DFT results

hybrid DFT (HSE06) run on Ga2 Te5 [I4/m, no. 87], Nb on the Ga site (NbGa), doped with 12.5% niobium finished: calculated widest gap near the Fermi level = 0.912 eV, calculated gap between filled and empty levels = 0.912 eV, net spin moment of the cell = 2 μB, largest spin moment on one atom = 1.439 μB; vs lab value: Ga2 Te5 (I4/m): smallest direct gap 1.36 eV (film, optical absorption corrected for scattering)
DFT (r2SCAN) run on zircon-type LaVO4, Ga on the vanadium site (Ga_V), 1 in every 6 substituted finished: calculated widest gap near the Fermi level = 3.178 eV, calculated gap between filled and empty levels = 0.000 eV; vs lab value: undoped LaVO4 (monoclinic monazite, P21/c): band gap 3.4 eV (powder, 300 K, diffuse reflectance)
DSH run on orthorhombic MgGeN2, Se on the Mg site (SeMg), 1 in every 8 substituted finished: calculated widest gap near the Fermi level = 3.404 eV, calculated gap between filled and empty levels = 3.404 eV; vs lab value: MgGeN2 (Pna21): band gap 4.28 eV (film, optical transmittance)
hybrid DFT (HSE06) run on Na2ZnGeO4 [Pc] finished: calculated widest gap near the Fermi level = 4.534 eV, calculated gap between filled and empty levels = 4.534 eV
hybrid DFT (HSE06) run on ordered Cd0.5Zn0.5Te [P1, no. 1], Cu on the Zn site (CuZn) (site 1 of 3), 1 in every 6 substituted finished: calculated widest gap near the Fermi level = 1.603 eV, calculated gap between filled and empty levels = 0.000 eV
GW (G₀W₀@r2SCAN) run on Al2 Ca1 S4 [I422, no. 97] finished: calculated widest gap near the Fermi level = 5.386 eV, calculated gap between filled and empty levels = 5.386 eV; vs lab value: Al2 Ca1 S4 (Fddd): band gap 4.83 eV (single crystal, 13 K, optical absorption)
DD-r2SCANH run on Al1 B1 Ga1 N3 [Cc, no. 9], neutral vacant B site (VB), cell size N_atoms = 36 (remark: doubtful: the cell, or its vacuum, may be too small for this result) finished: calculated widest gap near the Fermi level = 2.138 eV, calculated gap between filled and empty levels = 2.138 eV, net spin moment of the cell = 1 μB, largest spin moment on one atom = 0.618 μB
DD-RSH-CAM run on RbPbSbCl6 [P312], neutral O interstitial, 27-atom cell (remark: doubtful: the step to a band edge, which was taken from another method's bands, may not hold here) finished: calculated widest gap near the Fermi level = 5.238 eV, calculated gap between filled and empty levels = 5.238 eV
r2SCAN+D3(BJ) run on ordered MoS1.25Se0.25Te0.5 [Pm, no. 6], Sb on the Te site (SbTe) (site 2 of 2), 1 in every 4 substituted finished: calculated widest gap near the Fermi level = 0.571 eV, calculated gap between filled and empty levels = 0.000 eV
PBE0 run on Cd2 S1 Se2 Zn1 [Pm, no. 6], Te on the Se site (TeSe) (site 3 of 4), 1 in every 8 substituted finished: calculated widest gap near the Fermi level = 2.203 eV, calculated gap between filled and empty levels = 2.203 eV
r2SCAN+D3(BJ) run on Se9 Ta2 [P-1, no. 2] finished: calculated widest gap near the Fermi level = 0.695 eV, calculated gap between filled and empty levels = 0.695 eV
M06-SX run on Al3BP3As [Pmm2], Sb substituting for As, 1 in 4 finished: calculated widest gap near the Fermi level = 1.118 eV, calculated gap between filled and empty levels = 1.118 eV